First-principles data

Within LAK, Sc2GaN3 (scandium gallium nitride) in #164 is found to have a calculated min. direct gap of 2.565 eV.

Al2Ga2AsSb3 in #160 (-1.5% [0001] uniaxial strain) was studied in DFT (PBEsol), where its calculated min. direct gap equals 0.315 eV.

HfZrO4 (hafnium zirconium oxide) in #115 (P = 3 GPa) was studied in TPSS, where its calculated min. direct gap equals 4.608 eV.

tetragonal TiPbO3 in #99 was studied in PBE0, where its calculated min. direct gap equals 4.611 eV.

ScTaCl8 (scandium tantalum chloride) in #3 (+2% isotropic strain within the (001) plane) was studied in optB88-vdW, where its calculated min. direct gap equals 2.067 eV.

Within DFT (PBE), zinc-blende SnC in F-43m is found to have a calculated min. direct gap of 0.616 eV.

TaZrCaKO6 in #216 (P = 8 GPa) was studied in DFT (r2SCAN), where its calculated min. direct gap equals 3.337 eV.

Within DFT (PBEsol), AgCu3O2 (silver copper oxide) in #64 (-2% [100] uniaxial strain) is found to have a calculated min. direct gap of 0.440 eV.

Experimentally, unstrained TiO2 (anatase, I41/amd) has a smallest direct gap of 3.98 eV (experiment quoted from earlier work). Within GW (G0W0 from PBEsol), anatase TiO2 in I41/amd (+3% biaxial strain in the (001) plane, other dimensions held) is found to have a calculated min. direct gap of 3.795 eV.

Within RPBE, TiSi5N8 in #82 is found to have a calculated min. direct gap of 2.855 eV.

Experimentally, Ga0.8In0.2As (alloy, F-43m) has a band gap of 1.13 eV (film, 300 K, direct; epitaxial single crystal on (100) GaAs, n = 1e17-1e18 cm-3, electroreflectance). Within WC, InGa4As5 (indium gallium arsenide) in #82 is found to have a calculated min. direct gap of 0.154 eV.

Mo2SSe2Te in #156 (applied [11-20]–[0001] shear of +4.5%) was studied in hybrid DFT (HSE06), where its calculated min. direct gap equals 1.187 eV.

BaFe2HfO6 (barium iron hafnium oxide) in #146 (-2.4% isotropic strain within the (0001) plane) was studied in DFT (PBEsol), where its calculated min. direct gap equals 0.805 eV.

SnGe2SiO8 in #10 (-1% isotropic strain within the (001) plane) was studied in DFT (r2SCAN), where its calculated min. direct gap equals 2.626 eV.

Ga2TeS in #46 was studied in mBJ, where its calculated min. direct gap equals 0.319 eV.

InGaAl4N6 (indium gallium aluminum nitride) in #8 was studied in HSE06@PBE, where its calculated min. direct gap equals 3.558 eV.

Within r²SCAN+D3(BJ), Ga7AlP8 (gallium aluminum phosphide) in #115 (ε_biax = +2.4% in the (001) plane, all other strains zero) is found to have a calculated min. direct gap of 1.697 eV.

Within HSE06@PBE, InGaAl2Sb4 (indium gallium aluminum antimonide) in #25 (P = 3 GPa) is found to have a calculated min. direct gap of 1.480 eV.

Zn2SSe in R3m (+0.75% uniaxial strain along [1-100]) was studied in HSE06@PBE, where its calculated min. direct gap equals 2.336 eV.

YAlO3 (yttrium aluminum oxide) in #74 was studied in HSE06@PBE, where its calculated min. direct gap equals 6.300 eV.

CdHgCl4 (cadmium mercury chloride) in #12 was studied in GLLB-SC, where its calculated min. direct gap equals 4.367 eV.

Within GW (G0W0 from PBE), NaKH2Te2 in #6 (+1.2% [010] uniaxial strain) is found to have a calculated min. direct gap of 3.744 eV.

In experiments on unstrained LaAlO3 (perovskite, R-3c), the band gap is 5.6 eV. cubic LaAlO3 in Pm-3m (+3% uniaxial strain along [001]) was studied in DFT (PBEsol), where its calculated min. direct gap equals 3.218 eV.

Within DFT (PBEsol), Ba3SnTi2O9 (barium tin titanium oxide) in #123 (ε_biax = +1% in the (100) plane, all other strains zero) is found to have a calculated min. direct gap of 1.859 eV.